Computed values

AlGa2Sb3 (#156), -1.6% biaxial strain parallel to (0001); PBE; cell volume per atom 29 Å^3/atom
In3PSb2 (I-4m2); WC; cell volume per atom 31 Å^3/atom
AlGaIn2O6 (#187), +1% [0001] uniaxial strain; MACE-MPA-0 (machine-learned potential); cell volume per atom 12 Å^3/atom
Hg2STe (P3m1); PBE; cell volume per atom 32 Å^3/atom
lithium tantalate (#63); PBE; cell volume per atom 15 Å^3/atom [experimental value: LiTaO3 (R3c): volume = 10.57 Å³/atom (293 K, diffraction)]
TiHfPb2O6 (#25), +2.4% biaxial strain parallel to (100); PET-MAD-S 1.6 (machine-learned potential); cell volume per atom 14 Å^3/atom
yttrium niobate (#119), +1% [110] uniaxial strain; PBEsol; cell volume per atom 15 Å^3/atom [experimental value: unstrained YNbO4 (C2/c): volume = 12.22 Å³/atom (diffraction)]
lutetium tantalate (#13), +3% biaxial strain parallel to (001); PET-OMAD-S (machine-learned potential); cell volume per atom 13 Å^3/atom [experimental value: unstrained LuTaO4 (P2/c): volume = 11.92 Å³/atom (diffraction)]
NiTi2 (#227), -1.2% [001] uniaxial strain; PET-MAD-S 1.6 (machine-learned potential); cell volume per atom 15 Å^3/atom [experimental value: unstrained NiTi2 (Fd-3m): volume = 14.94 Å³/atom (diffraction)]
Sc2YN3 (#164), at 3 GPa; PBE; cell volume per atom 12 Å^3/atom
Cu2SnS3 (Cc), -2.4% uniaxial strain along [010]; r2SCAN; cell volume per atom 20 Å^3/atom [experimental value: unstrained Cu2SnS3 (Cc): volume = 20.11 Å³/atom (diffraction)]
InYN2 (#129); PBE; cell volume per atom 14 Å^3/atom
CaCu5-type Co5Gd; PBE; cell volume per atom 14 Å^3/atom [experimental value: volume = 14.12 Å³/atom (diffraction)]
ordered CdTe0.5Se0.5 (#115); bond-order (force field); cell volume per atom 31 Å^3/atom
InGa3Al2N6 (P3m1); PET-MAD-S 1.6 (machine-learned potential); cell volume per atom 12 Å^3/atom
ZnSnO2 (#11); r2SCAN+D3(BJ); cell volume per atom 15 Å^3/atom
ZrCo6Ge3Si3 (P-6m2), at 1.5 GPa; PBEsol; cell volume per atom 12 Å^3/atom
matlockite-type BaFBr (P4/nmm); PBEsol+D3; cell volume per atom 24 Å^3/atom [experimental value: volume = 25.20 Å³/atom (diffraction)]
ordered Zr0.2Ti0.8N (#12), -2% [010] uniaxial strain; GFN1-xTB (tight binding); cell volume per atom 9 Å^3/atom
α-gallia, at 2 GPa; MACE-MPA-0 (machine-learned potential); cell volume per atom 10 Å^3/atom [experimental value: Ga2O3 (C2/m) at ambient pressure: volume = 10.44 Å³/atom (273 K, diffraction)]
Zr2N2O (#139); SevenNet-0 (machine-learned potential); cell volume per atom 18 Å^3/atom
half-Heusler MnPdSb; WC; cell volume per atom 19 Å^3/atom [experimental value: volume = 20.16 Å³/atom (diffraction)]
beta-TiIr (#221); PBE; cell volume per atom 15 Å^3/atom [experimental value: TiIr (P4/mmm): volume = 14.74 Å³/atom (diffraction)]
Cs2FCl (#166), +1.2% biaxial strain parallel to (0001); SevenNet-0 (machine-learned potential); cell volume per atom 36 Å^3/atom